DFT results

* RuO2 (P42/mnm): MACE-MPA-0 (machine-learned potential) volume per atom 11 A^3/atom; vs observed: volume = 10.46 Å³/atom (diffraction)
* Li$_2$MgC$_2$O$_6$ (R$\bar{3}$): PBEsol volume per atom 9 A^3/atom
* Li$_4$CoCuIn$_2$ (R3m), (11$\bar{2}$0) in-plane biaxial strain of -0.75%: PBEsol volume per atom 14 A^3/atom
* corundum-type In$_2$O$_3$ (R$\bar{3}$c), (0001) in-plane biaxial strain of +3%: PBEsol volume per atom 13 A^3/atom; vs observed: unstrained In2O3 (R-3c): volume = 12.61 Å³/atom (diffraction)
* ordered In$_{0.5}$Ga$_{0.5}$Te (R3m): PBE+D3(BJ) volume per atom 32 A^3/atom
* In4Ga4SSe7 (P3m1), -1.5% biaxial strain in the (0001) plane: SevenNet-l3i5+D3(BJ) (machine-learned potential) volume per atom 26 A^3/atom
* YLuTa2O8 (C2), +1.2% biaxial strain in the (001) plane: r2SCAN volume per atom 12 A^3/atom
* ordered Ge$_{0.2}$Si$_{0.8}$ (R$\bar{3}$m): MACE-MPA-0 (machine-learned potential) volume per atom 21 A^3/atom
* Nb$_5$C$_6$ (P6$_3$/mcm): PET-OMat-S (machine-learned potential) volume per atom 12 A^3/atom
* BaCaZr2O6 (P4/mmm): SevenNet-l3i5 (machine-learned potential) volume per atom 15 A^3/atom
* In$_2$GaP$_3$ (P3m1): PBEsol volume per atom 24 A^3/atom
* MnCoPtNi (Pmmm), (001) in-plane biaxial strain of +4.5%: LDA (remark: doubtful) volume per atom 12 A^3/atom
* rock-salt CaS (Fm-3m), at 0.5 GPa: r²SCAN+D4 volume per atom 23 A^3/atom; vs observed: CaS (Fm-3m) at ambient pressure: volume = 23.03 Å³/atom (diffraction)
* Ti$_2$NbN$_3$ (P$\bar{3}$m1): PBE volume per atom 10 A^3/atom
* Ag$_{12}$Sn$_3$Sb (Pmm2), uniaxial [001] strain of -0.8%: r2SCAN volume per atom 19 A^3/atom
* Ge-IV, (110) in-plane biaxial strain of -1.5%: PBEsol volume per atom 21 A^3/atom; vs observed: unstrained Ge (Fd-3m): volume = 22.63 Å³/atom (diffraction)
* Fe2Mo (P63/mmc): EAM (force field) volume per atom 13 A^3/atom
* monoclinic ordered GeS0.25Se0.25Te0.5 (Pm), biaxial ε∥ = -1.5%, (010) plane: PET-MAD-S 1.6 (machine-learned potential) volume per atom 25 A^3/atom
* Fe$_2$O$_3$ (R$\bar{3}$c): PBE volume per atom 9 A^3/atom; vs observed: volume = 10.04 Å³/atom (diffraction)
* ordered Mg$_{0.5}$Zn$_{0.5}$O (R$\bar{3}$m), uniaxial [0001] strain of -2.25%: rigid-ion Morse (force field) volume per atom 9 A^3/atom
* Cs2Ge2Br3I3 (Cm), -3.6% biaxial strain in the (001) plane: PET-OMat-S (machine-learned potential) volume per atom 41 A^3/atom
* Sn$_3$SeTe$_2$ (P$\bar{3}$m1), (0001) in-plane biaxial strain of -1.5%: WC volume per atom 29 A^3/atom
* SnGeBi4S8 (C2/m): rev-vdW-DF2 volume per atom 25 A^3/atom
* Co$_2$Ni$_5$ (Immm), uniaxial [100] strain of +2%: PBEsol volume per atom 10 A^3/atom